DFT results

crystal, symmetry, system, method, remark, calculated smallest direct gap [eV], measured
cubic caesium lead fluoride, -, uniaxial strain ε = +1% along [001], PBE, -, 2.700, -
BiSbSe₂Te, R3m, +1.5% equibiaxial strain in (0001), HSE06, -, 0.646, "unstrained BiSbSe2Te (alloy, R-3m): band gap = 0.26 eV (5 K, onset of infrared transmittance)"
wurtzite ZnS, P63mc, -, mBJ, -, 3.839, "band gap = 3.91 eV (2H, 2 K, gap at Gamma)"
rock-salt sodium fluoride, -, -, PBEsol, -, 6.121, band gap = 11.6 eV (NaCl structure)
InGaAl₂Se₆, R3, -, PBE0@PBE, "doubtful: the step to a band edge, which was taken from another method's bands, may not hold here", 1.773, -
MoSeTe, R3m, +2% equibiaxial strain in (0001), GLLB-SC, -, 1.381, -
tetragonal PbTiO3, P4mm, +1.2% biaxial strain in the (100) plane, revPBE, -, 2.825, -
columbite titanium(IV) oxide, -, uniaxial strain ε = +1.6% along [001], GW (G₀W₀@PBE), -, 3.955, "unstrained TiO2 (anatase, I41/amd): smallest direct gap = 3.5 eV"
Sn₂PtS₂Se₄, -, "freestanding sheet, biaxial in-plane strain ε = +0.8%", HSE06@PBE, -, 1.936, -
Ga₅AlAs₆, R3, "(0001) in-plane biaxial strain of +3.6%, no out-of-plane cell relaxation", r2SCAN, -, 0.577, -
Ruddlesden-Popper Sr2ZrO4, I4/mmm, at 4 GPa, PBE, -, 3.367, -
B2 caesium iodide, -, -, GW (G₀W₀@PBEsol), -, 5.735, band gap = 6.2 eV
TiSSe, P3m1, on the lattice of SnSSe, HSE06, -, 0.965, -
wurtzite GaN, P63mc, -1% uniaxial strain along [1-100], TPSS, -, 1.857, unstrained GaN (P63mc): band gap = 3.4 eV (bulk)
Pb3S2Se, P-3m1, -1.6% biaxial strain in the (0001) plane, mBJ, -, 0.781, -
In₇GaTe₄Se₄, Pm, "under uniaxial strain of +2% in the [100] direction, other dimensions fixed", r²SCAN+D3(BJ), -, 0.384, -
GeSc₂Te₄, I4̄m2, -, mBJ, -, 0.491, -
CdZnO₂, P3m1, under 20 GPa pressure, HSE06, -, 0.361, -
Zn₂SSe, P3m1, uniaxial strain ε = -2.25% along [0001], HSE06@PBE, -, 2.747, -
Sn₂Ge₂SeTe₃, Cm, uniaxial strain ε = +1.5% along [001], HSE06@PBE, -, 0.746, -
NbFeP, F4̄3m, -, BLYP, -, 1.183, -
ScIn₂BN₄, P3m1, -, GW (G₀W₀@PBE), -, 1.272, -
MgSn₂O₅, Cmcm, -, PBE0@PBE, -, 4.417, -
HgZnTe₂, P4̄m2, -, PBE, -, 0.152, -